First-principles data

Ir3CuAl4 (P4/mmm)
functional: PBEsol
density of states within about 0.2 eV of the Fermi level: 0.327 states/eV per atom
shear modulus (Hill average): 85.67 GPa
Young's modulus (Hill average): 226.9 GPa
elastic constant C11: 355.4 GPa
elastic constant C12: 106.4 GPa
elastic constant C13: 182.4 GPa

Li3Tl2Br5 (C2/m), +1% biaxial strain in the (001) plane
functional: r2SCAN
energy relative to the unstrained cell: 0.646 meV/atom
mean in-plane stress, positive in tension: 0.370 GPa

permingeatite (Cu3SbSe4)
functional: HISS
remark: doubtful
calculated smallest direct gap: 0.801 eV
measured: band gap = 0.31 eV

LuMn2Si2 (I4/mmm)
functional: HSE06
remark: doubtful
volume: 17 Å³ per atom

scheelite CaWO4
functional: PBEsol
lowest optical phonon at the zone centre (negative if imaginary): 76.65 cm⁻¹
mean electronic relative permittivity: 3.929
long-wavelength refractive index (mean over directions): 1.982
birefringence (extraordinary less ordinary index): 0.021
measured: electronic permittivity = 3.75 (scheelite, along c), refractive index = 1.92 (scheelite, at 589 nm, mean index), size of the birefringence = 0.016 (scheelite, single crystal, at 589 nm)

Cu3AuZn4 (P4/mmm)
functional: PET-MAD-S 1.6 (machine-learned potential)
shear modulus (Hill average): 30.37 GPa
Young's modulus (Hill average): 83.80 GPa
elastic constant C11: 120.1 GPa
elastic constant C12: 114.6 GPa
elastic constant C13: 110.1 GPa
elastic constant C33: 133.6 GPa

Cr3Ga (Fm-3m)
functional: r2SCAN
net magnetic moment: 0.7 μB per atom

HfIr3 (Pm-3m), +1.5% shear strain between [001] and [110]
functional: HSE06
calculated band gap: 0.0 eV

K2ZnSiS4 (I-4)
functional: PBEsol
mean electron effective mass: 0.34 electron masses

Ni2In3Sn (Fmm2)
functional: PBEsol
volume: 18 Å³ per atom

KCdCl2Br (P4/mmm)
functional: r2SCAN
volume: 30 Å³ per atom

MgHfO3 (R3c)
functional: PBEsol
formation energy: -3.3 eV per atom

CsCu2VS4 (Ama2)
functional: PBEsol
hole mass (harmonic mean over directions): 1.320 m_e
shear modulus (Hill average): 11.96 GPa
Young's modulus (Hill average): 30.89 GPa
highest zone-centre vibration of the computed cell: 481.4 cm⁻¹
Poisson's ratio (Hill average): 0.291
longitudinal speed of sound in a polycrystal: 3.211 km/s

Mg3Y4Al (P4/mmm)
functional: PBEsol
volume: 26 Å³ per atom

HfNbIr4Zn2 (P4/mmm)
functional: PBEsol
remark: without LO-TO splitting
highest zone-center phonon frequency: 240 cm⁻¹

body-centered cubic Ta, +2.4% uniaxial strain along [111]
functional: HISS+SOC
calculated band gap: 0.0 eV
measured: unstrained Ta (Im-3m): band gap = 0 eV (a metal, no gap)

Na2GeN2 (I4/mmm)
functional: HSE06
calculated band gap: 1.5 eV

Ga4NP3 (Amm2)
functional: PBEsol
remark: without LO-TO splitting
highest zone-center phonon frequency: 492 cm⁻¹

CaRu2Zn2B (P4/mmm)
functional: LDA
density of states within about 0.2 eV of the Fermi level: 0.669 states/eV per atom

InAl3Sb2As2 (Cm), +1.6% biaxial strain in the (010) plane, other dimensions held
functional: PBEsol
energy relative to the unstrained cell: 5.668 meV/atom
mean in-plane stress, positive in tension: 2.038 GPa

Hf2CoCu (Fm-3m)
functional: PBEsol
formation energy: -0.2 eV per atom

AlRuAs (P4/nmm)
functional: HSE06
formation energy: -0.5 eV per atom

In4P3Sb (Amm2)
functional: PBEsol
remark: without LO-TO splitting
highest zone-center phonon frequency: 305 cm⁻¹

Mg3NbSbO8 (R3m)
functional: LDA
mean electron effective mass: 0.37 electron masses